Sr$_{11}$Ta$_3$O$_{18}$ [C2/c] was studied in r2SCANh, where its net spin moment equals 0.00 Bohr magnetons per atom.
CuI [Pnma] was studied in HSE06+D3, where its enthalpy of formation equals -0.25 eV atom⁻¹. In experiments on CuI (F-43m), the formation enthalpy is -67.8 kJ/mol, or -0.3513 eV/atom (298 K).
Within r2SCAN meta-GGA, Fe$_3$GaSe$_2$ [P6$_3$/mmc] is found to have a calculated density of 5.91 g/cm3, an energy above the convex hull of competing phases of 157 meV per atom, a crystal binding energy relative to isolated atoms of 3.86 eV atom⁻¹ and a density of states at the Fermi energy of 0.29 per eV per atom.
The (010) surface of CaAlGeN3 [Cc] was studied in r2SCAN meta-GGA, where its ionisation potential from a semi-local functional equals 5.22 eV and its semilocal EA equals 1.38 eV.
Sr$_5$Y$_2$O$_8$ [Cmcm] was studied in r2SCAN+rVV10, where its net spin moment equals 0.00 Bohr magnetons per atom.
Within r2SCAN+rVV10, Tl2Te [P63/mmc] is found to have a cell volume per atom of 35.4 Å³ per atom. Experiment gives Tl2Te (C2/c) a volume of 32.68 Å³/atom (293 K, diffraction).
Rb$_2$NaNbO$_4$ [Pmmn] was studied in HSE06 hybrid DFT, where its calculated band gap equals 5.14 eV.
Within r2SCAN meta-GGA, Sr$_{16}$CuHf$_{15}$O$_{45}$F$_3$ [P1] is found to have a net spin moment of 0.00 Bohr magnetons per atom.
W2Pb [I4/mmm] was studied in r2SCAN meta-GGA, where its cell volume per atom equals 20.5 Å³ per atom.
Within r2SCAN meta-GGA, a neutral oxygen vacancy defect (Vac$_{O}$) in Tl$_2$ZrTeO$_6$ [R3] is found to have a net moment change per monovacancy (ΔM$_{vac}$) of 0.00 μ_B.
Within r2SCAN+rVV10, AgZnAuSiS$_4$ [I$\bar{4}$] is found to have an enthalpy of formation of -0.51 eV atom⁻¹.
Within r2SCAN meta-GGA, YCu$_6$Au$_6$(013) [Immm] is found to have a specific surface energy of 1.24 J/m2.
Within r2SCAN+rVV10, Pd$_3$Pb$_3$Bi$_4$(114) [I4/m] is found to have a specific surface energy of 0.65 J/m2.
Within DFT (PBEsol), BaYGaTaN$_3$ [P2$_1$/m] is found to have a calculated band gap of 0.00 eV.
Within r2SCAN meta-GGA, Ca$_8$Sb$_5$O$_2$I [I422] is found to have a net spin moment of 0.00 Bohr magnetons per atom.
V$_2$TcFe [Fm$\bar{3}$m] was studied in r2SCAN meta-GGA, where its B$_0$ equals 177 GPa.
AcSn$_3$(10$\bar{1}$1) [R$\bar{3}$m] was studied in r2SCAN meta-GGA, where its work function Φ equals 3.07 eV.
Within r2SCAN meta-GGA, ScTaN [P4/nmm] is found to have a B$_0$ of 190 GPa.
Within r2SCAN meta-GGA, Re$_7$CN$_2$ [P6$_3$/mmc] is found to have a cell volume per atom of 11.8 Å³ per atom.
Within r2SCAN meta-GGA, CaMg3S4 [R-3m] is found to have a net spin moment of 0.00 Bohr magnetons per atom.
Within r2SCAN+rVV10, GaTaW8Se6S12 [P63/mmc] is found to have a net spin moment of 0.00 Bohr magnetons per atom.
Hf$_7$Hg$_2$H [I4/mmm] was studied in r2SCAN meta-GGA, where its modulus of elasticity in shear equals 47 GPa and its elastic modulus (E) equals 123 GPa.
Within PBE0, Sr$_2$Sc$_2$O$_5$ [Cmcm] is found to have a cell volume per atom of 13.7 Å³ per atom.
Within RPBE, Nb$_3$Cu$_2$Ag$_2$(001) [Fmmm] (slab: large) is found to have an O adsorption energy (RPBE) of 2.07 eV.
Ag14In6Ga7IrO28 [P-3] was studied in HSEsol, where its cell volume per atom equals 12.9 Å³ per atom.
Zr$_6$GeN$_2$Te [Pmmn] was studied in DFT (PBEsol), where its B$_0$ equals 159 GPa.
TiV$_9$O$_{25}$ [P1] was studied in r2SCAN+U, where its B$_0$ equals 29 GPa.
Within r2SCAN+rVV10, AlSi4C4N [R3m] is found to have a cell volume per atom of 10.3 Å³ per atom.
La [P6/mmm] was studied in r2SCAN+rVV10, where its enthalpy of formation equals 0.01 eV atom⁻¹.
Ti$_4$Ge$_7$TcF$_{32}$ [Pm] was studied in r2SCAN+rVV10, where its enthalpy of formation equals -2.81 eV atom⁻¹.
Within r2SCAN meta-GGA, Si$_{12}$C$_{11}$ [C222] is found to have a B$_0$ of 213 GPa.
AgZn$_2$AlO$_4$(110) [Pmn2$_1$] was studied in r2SCAN meta-GGA, where its specific surface energy equals 0.83 J/m2.